| compound | space group | case | functional | remark | result | measured |
|---|---|---|---|---|---|---|
| SnGeO4(100) slab | Cmmm, orthorhombic | thickness t = 12.9 Å | LDA | doubtful: it includes the strain energy of another functional's geometry | surface energy 1.48 J/m² | - |
| AlGa2P3 | P3m1, trigonal | Zn-for-Ga substitution (site 3 of 4), sublattice concentration 1/12 | r2SCAN | - | calculated widest gap near the Fermi level 1.600 eV; calculated gap between filled and empty levels 0.000 eV | - |
| YRh3C | Pm-3m | neutral C vacancy, 40-atom cell | r2SCAN | doubtful: the moment doesn't fit the electron count, so bands are partly filled on this k-mesh | net spin moment of the cell 1.071 μB; largest spin moment on one atom 0.064 μB | - |
| CuAl | R-3m, rhombohedral | - | vdW-DF | - | volume 14.6 Å³ per atom | CuAl (C2/m): volume = 14.03 Å³/atom (diffraction) |
| CaTiSiO5 | C2/c | neutral Ca vacancy, 32-atom cell | PBEsol | - | calculated widest gap near the Fermi level 2.813 eV; calculated gap between filled and empty levels 0.192 eV | - |
| HfSeTe | P3m1 | - | PBE+D3(BJ) | - | density of states within about 0.4 eV of the Fermi level 0.216 states/eV per atom | - |
| Zr3HfN4 | Pm-3m, cubic | C-for-N substitution (next to 6 Zr), sublattice concentration 1/16 | PBEsol | - | substitution energy 1.74 eV | - |
| VPBr | P63mc, hexagonal | Cl-for-Br substitution, sublattice concentration 1/8 | r2SCAN+rVV10 | doubtful: it includes the strain energy of another functional's geometry | substitution energy -0.48 eV | - |
| AlFe2B2(100) slab | Cmmm, orthorhombic | thickness t = 5.8 Å | PBEsol | - | surface energy 3.28 J/m² | - |
| sinoite (disilicon dinitride oxide) | - | neutral Si vacancy, 30 atoms per supercell, pure elements as reference | MACE-MPA-0 (machine-learned potential) | - | defect formation energy 12.09 eV | - |
| tin dioxide (SnO2) | P3121, trigonal | (0001) slab, thickness t = 8.3 Å | PBE+D3(BJ) | doubtful: it includes the strain energy of another functional's geometry | surface energy 0.77 J/m² | - |
| HfSnSeS3 | - | sheet | PBE | - | energy of mixing from HfSnSe4 and HfSnS4 as such sheets 11.87 meV/atom | - |
| Cd4CaSrSb4 | C2/m, monoclinic | - | AM05 | - | energy of formation -0.45 eV per atom | - |
| Al3Ga2InP2N4 | Cm, monoclinic | - | PBE | - | calculated band gap 0.00 eV | - |
| GeSb2Se4 | - | neutral Sb vacancy (site 2 of 2) in a sheet, 28-atom cell, from the pure elements | LDA | doubtful: it includes the strain energy of another functional's geometry | defect formation energy 1.53 eV | - |
| PbAuY | - | (110) surface slab, ca. 10 Å thick, outermost gold exchanged for iridium | PBEsol | - | mean distance to the nearest neighbour 2.761 Å; height between the outermost atoms 7.347 Å; distance from a replaced site to the nearest atom of the rest of the film 2.615 Å | - |
| Sn3O4 | P42/mbc | - | PBE | doubtful: it includes the strain energy of another functional's geometry | energy of formation -1.27 eV per atom | - |
| HfSiC2(11-20) slab | P3m1, trigonal | thickness t = 5.0 Å | PBEsol | - | ionization potential 3.73 eV | - |
| L12 Ag3Mg | Pm-3m | - | PBE | - | calculated band gap 0.00 eV | - |
| CaF2 | Pmc21 | (010) surface, 12.5 Å film | r2SCAN | - | surface energy 0.79 J/m² | CaF2 (Fm-3m): surface energy = 0.45 J/m² (experimental) |
| MgCu2-type Pt2Sr | - | neutral Pt vacancy, 24-site supercell, μ_Pt at the Pt-rich limit | r2SCAN | - | defect formation energy 2.14 eV | - |
| cobalt antimony sulfide (CoSbS) | P213, cubic | (001) slab, thickness t = 5.8 Å | LDA | doubtful: it includes the strain energy of another functional's geometry | surface energy 1.16 J/m² | - |
| TbLaTe6 | Amm2 | sheet, 1 layer | r2SCAN | not the ground state | net moment 0.75 μB per atom | - |
| Ge | P63/mmc | (10-11) surface, 9.3 Å film | PBEsol | - | work function 4.39 eV | Ge (Fd-3m): work function = 4.76 eV |
| fcc nickel(110) slab | - | thickness t = 3.7 Å | PBEsol | - | density of states within about 0.2 eV of the Fermi level 1.999 states/eV per atom; spin polarisation near the Fermi level -83.39 %; largest spin moment on one atom 0.834 μB | - |
| TiSiC2 | P3m1, trigonal | - | HSEsol | - | calculated smallest direct gap 1.634 eV | - |
| La2BiO2 | I4/mmm | - | PBE | - | density of states within about 0.4 eV of the Fermi level 0.175 states/eV per atom | - |
| η-Sn4Au | Ccce, orthorhombic | - | PBE | - | density of states within about 0.2 eV of the Fermi level 0.472 states/eV per atom | - |
| Cd5Se2Te3 | I-4m2, tetragonal | - | PET-OMAD-S (machine-learned potential) | - | volume 31.7 Å³ per atom | - |
| L10 FePt | P4/mmm | (110) surface, 9.5 Å film | PET-OMat-S (machine-learned potential) | - | surface energy 2.22 J/m² | - |
| sodium tetrathiostannate (Na4SnS4) | P-421c, tetragonal | (001) slab, thickness t = 14.0 Å | PBE | - | electron affinity 3.85 eV | - |
| NbTiCN(11-20) slab | R3m, rhombohedral | thickness t = 6.1 Å | PBEsol | - | work function 3.83 eV | - |